Formula  Symmetry  System  Functional  Remark  Result  measured
ferruccite (sodium borofluoride)  Cmcm, orthorhombic  -  HSE06@PBE  -  theoretical bandgap energy 10.11 eV  -
α-PbO2-type SnO2  Pbcn  -2.25% uniaxial strain along [100], other dimensions held  PBEsol  without LO-TO splitting  highest Γ-point phonon frequency 738 cm^-1  unstrained SnO2 (rutile, P42/mnm): highest zone-centre phonon 776 cm⁻¹ (single crystal, B2g, Raman)
PdCoPt  Imm2, orthorhombic  -  EAM (force field)  without LO-TO splitting  highest Γ-point phonon frequency 226 cm^-1  -
SbBN₂  P6̄m2, hexagonal  -  optB88-vdW  -  density of states N(E) averaged over approximately EF ± 0.2 eV 0.475 states/eV per atom; average vF 4.590 10⁵ m/s  -
PtVHfTe₆  P3m1, trigonal  +1.5% biaxial strain in the (0001) plane, other dimensions held  PBE+D3(BJ)  -  average nearest-neighbour interatomic distance 2.770 Å; shortest Pt–X distance (X in the first shell) 2.679 Å; maximum distance from Pt to its first-shell neighbors 2.685 Å  -
SnHf₃O₈  Amm2, orthorhombic  -  PBEsol  -  wavenumber of the lowest-lying optical phonon at the Brillouin zone centre (negative if imaginary) 17.75 cm^-1; direction-averaged optical dielectric constant 5.156  -
Ag2CO3  P21/m  -  PBEsol  without LO-TO splitting  highest Γ-point phonon frequency 1496 cm^-1  -
Co₉Mg₂Sr  P6₃/mmc, hexagonal  -  PBE  -  mean atomic volume 14.0 Å³/atom  -
TiVFe2  P4/mmm  +1% biaxial strain in the (001) plane  MACE-MPA-0 (machine-learned potential)  -  mean atomic volume 12.5 Å³/atom  -
phosphorus(V) chloride  P2₁/c, monoclinic  -  PBE+D3(BJ)  -  electron effective mass 1.47 mₑ  -
Mn₅CaSr₄O₁₅  P2/m, monoclinic  -  PBE+U  -  magnetization M 0.15 μB per atom  -
silver thioaluminate  P3m1, trigonal  -  PBE  doubtful  electron effective mass 0.38 mₑ  -
molybdenum(IV) telluride  -  2D sheet, -0.5% biaxial strain in its plane  PBEsol  without LO-TO splitting  highest Γ-point phonon frequency 297 cm^-1  -
Zr₂SiGe  Pmmm, orthorhombic  on the lattice of Ti2SiGe  PBEsol  -  density of states N(E) averaged over approximately EF ± 0.2 eV 0.377 states/eV per atom; average vF 6.262 10⁵ m/s  -
Ta₂Zr  I4/mmm, tetragonal  -  EAM (force field)  without LO-TO splitting  highest Γ-point phonon frequency 179 cm^-1  -
Pt2Si3  P-3m1  -  SevenNet-l3i5 (machine-learned potential)  -  mean atomic volume 15.9 Å³/atom  -
defect chalcopyrite cadmium selenogallate  I4̄, tetragonal  +1.5% biaxial strain in the (001) plane  mBJ  -  electron effective mass 0.22 mₑ  unstrained CdGa2Se4 (I-4): electron mass 0.14 m_e (single crystal, 13 K, analysis of measured exciton spectra)
SnPbSSe  Pmm2, orthorhombic  -  PBE  -  wavenumber of the lowest-lying optical phonon at the Brillouin zone centre (negative if imaginary) 27.35 cm^-1  -
NbTaLi₂O₆  C2, monoclinic  -2% uniaxial strain along [010]  PBE  doubtful  directionally averaged hole effective mass (harmonic mean) 1.530 mₑ  -
PbSi₅Ge₆  P3m1, trigonal  -  LDA  doubtful: it includes the strain energy of another functional's geometry  E_form 0.12 eV atom⁻¹  -
SnMgSi₂O₇  C2, monoclinic  -  PBE0  -  theoretical direct band gap 5.883 eV  -
Cd2TeSe  Cm  +1.5% uniaxial strain along [010]  HSE06@PBE  -  theoretical direct band gap 1.145 eV  -
Sr2FeVO6  P4/mmm  -  PBE  -  density of states N(E) averaged over approximately EF ± 0.2 eV 0.266 states/eV per atom; electron spin polarization in an energy window around EF -32.62 %; highest spin moment of any atom 2.640 μ_B  -
hexagonal LiO  P63/mmc  +1% uniaxial strain along [11-20]  HSE06@PBE  -  theoretical direct band gap 4.438 eV  unstrained LiO (P63/mmc): optical gap 3.0 eV (powder, 295 K, UV/Vis diffuse reflectance)